Calculated properties

| compound | space group | theory | result | observed |
|---|---|---|---|---|
| V2InC | P63/mmc | DFT (r2SCAN) | ΔEf -0.44 eV atom⁻¹ | - |
| YPtAl4 | Cmcm | DFT (r2SCAN) | ρ × λ (worst axis) 37.5 ×10⁻¹⁶ Ω m² | - |
| AsF5 | I4/m | r2SCAN+rVV10 | V/N 12.2 Å3/atom | AsF5 (P63/mmc): volume = 15.42 Å³/atom (diffraction) |
| Co2Sn3S3 | R-3 | DFT (r2SCAN) | mean atoms-in-molecules (AIM) basin volume for Co 12.1 Å3; mean atoms-in-molecules (AIM) basin volume for Sn 20.6 Å3; mean atoms-in-molecules (AIM) basin volume for S 21.3 Å3 | - |